Simulation summary

When CdAg$_{2}$SiSe$_{2}$Te$_{2}$ (space group Fmm2) is calculated with PBEsol (remark: doubtful: the gap is so narrow that the bands may be crossed or inverted), the computed lowest direct band-gap energy E$_{dir}$ is 0.109 eV.
We ran PBE0@PBE on Bi$_{2}$AgS$_{3}$Cl (space group P2$_{1}$/m) ((001) in-plane biaxial strain of +2%) and found that its computed lowest direct band-gap energy E$_{dir}$ is 2.444 eV.
We ran mBEEF on gallium antimonate (GaSbO$_{4}$) (space group Pnc2) and found that its computed lowest direct band-gap energy E$_{dir}$ is 1.919 eV.
When SnGeSi10 (space group P3m1) is calculated with sX-LDA (remark: doubtful: the gap is so narrow that the bands may be crossed or inverted), the computed lowest direct band-gap energy E$_{dir}$ is 0.633 eV.
When Tl3AsS3 (space group R3m) (+1.6% biaxial strain in the (0001) plane) is calculated with HSE06@PBE, the computed lowest direct band-gap energy E$_{dir}$ is 1.305 eV.
When Nb$_{2}$Ca$_{3}$O$_{8}$ (space group R-3m) is calculated with r2SCAN, the computed lowest direct band-gap energy E$_{dir}$ is 4.867 eV.
We ran HSE06 on monoclinic copper germanium sulfide (space group Cc) and found that its computed lowest direct band-gap energy E$_{dir}$ is 1.433 eV. Measurements on it find a band gap of 1.59 eV (exciton photoluminescence).
We ran BLYP on NiPt$_{2}$Zr$_{3}$Ge$_{3}$ (space group P3m1) ((11-20) in-plane biaxial strain of +1%) and found that its computed lowest direct band-gap energy E$_{dir}$ is 1.300 eV.
When BiPbSbB$_{2}$O$_{7}$ (space group R3) is calculated with LDA, the computed lowest direct band-gap energy E$_{dir}$ is 2.568 eV.
We ran r²SCANh on HgLiPS$_{4}$ (space group I-4) and found that its computed lowest direct band-gap energy E$_{dir}$ is 3.475 eV.
When C$_{6}$H$_{6}$Se$_{4}$ (space group P2$_{1}$) is calculated with EV93, the computed lowest direct band-gap energy E$_{dir}$ is 0.955 eV.
When B1 cadmium selenide is calculated with HSE03 (remark: doubtful), the computed lowest direct band-gap energy E$_{dir}$ is 1.612 eV. As measured, CdSe (α, P63mc) has a band gap of 1.74 eV (298 K).
When Sr2ZrTiO6 (space group P21/c) is calculated with HSE06, the computed lowest direct band-gap energy E$_{dir}$ is 4.251 eV.
We ran HSE06 on RaSb$_{2}$O$_{6}$ (space group P-31m) ((0001) in-plane biaxial strain of +1.5%) and found that its computed lowest direct band-gap energy E$_{dir}$ is 4.354 eV, its E$_{strain}$ is 5.929 meV atom⁻¹ and its mean in-plane stress σ$_{∥}$ (positive = tensile) is 3.954 GPa.
When Bi$_{2}$SrO$_{6}$ (space group P-31m) (+2% axial strain in the [11-20] direction) is calculated with DD-r²SCANH, the computed lowest direct band-gap energy E$_{dir}$ is 3.479 eV and the optical transition energy (median) is 9.438 eV.
We ran vdW-DF2 on Sc$_{2}$Si$_{4}$O$_{11}$ (space group P-1) and found that its computed lowest direct band-gap energy E$_{dir}$ is 4.189 eV.